DFT results

- AlLiRb₂H₆ (Fm3̄m, No. 225): DFT-LDA (remark: doubtful: it includes the strain energy of another functional's geometry) formation energy -0.4 eV per atom
- Lu2ScAlO6 (C2/m), +3% uniaxial strain along [010]: r2SCAN meta-GGA cell volume per atom 11 Å³/atom
- Bi₂Pb₂S₃Po₂ (P3̄m1, No. 164): rVV10 formation energy -0.5 eV per atom
- GaCo₂V (P4/mmm, No. 123), P4/mmm order with 67% unlike pairs: BEEF-vdW (remark: doubtful: it includes the strain energy of another functional's geometry) total energy with respect to the Fm3̄m-ordered phase 109.5 meV per atom
- beryllium oxide (P4₂/mnm, No. 136), +2% biaxial strain in the (100) plane: SCAN mh* (harmonic average over directions) 2.546 m_e, optical transition energy (median) 14.95 eV, ΔE vs. the undeformed cell 7.253 meV per atom, average in-plane stress (tensile positive) 8.709 GPa
- AlGa₃In₄P₈ (P4̄m2, No. 115): DFT (PBEsol) formation energy -0.3 eV per atom
- Nb₂MoSe₃Te₃ (P3m1, No. 156): SG4 near-Fermi-level density of states (DOS, window half-width ≈ 0.2 eV) 0.615 states/eV per atom
- C₈H₅NiS₅ (P2₁, No. 4), at 3 GPa: r2SCAN+D3(BJ) a 5.530 Å, length of lattice vector b 7.387 Å, unit-cell parameter c 11.19 Å, density 2.337 g/cm^3, mean nearest-neighbour distance 1.354 Å, shortest bond length from Ni to its first coordination sphere 2.047 Å [observed: C8H5NiS5 (P21): a = 5.918, b = 7.933, c = 11.732 Å (293 K, X-ray diffraction, on the paper's own axes)]
- Au (Fm-3m): r2SCAN meta-GGA (remark: doubtful: two programs disagree under PBEsol) optical reflectivity at a wavelength of 589 nm 73.67 %, optical constant n at 589 nm 0.658, extinction coefficient at 589 nm 2.693, optical constant n at 193 nm 1.687 [observed: refractive index = 0.19 (at 800 nm)]
- ZnMn (P4/mmm, No. 123), spins up-up-down: r2SCAN meta-GGA theoretical Eg 0.0 eV
- MnTiF6 (Fm-3m): PET-OMat-S (machine-learned potential) Voigt–Reuss–Hill shear modulus 12.04 GPa, VRH-averaged elastic modulus E 34.19 GPa, elastic constant C11 142.6 GPa, elastic constant C12 35.13 GPa, elastic constant C44 1.15 GPa, Voigt-Reuss-Hill Poisson ratio ν_VRH 0.420
- SnZnCuAgSe₄ (C2, No. 5), C2 order: HSE06 hybrid DFT formation energy -0.5 eV per atom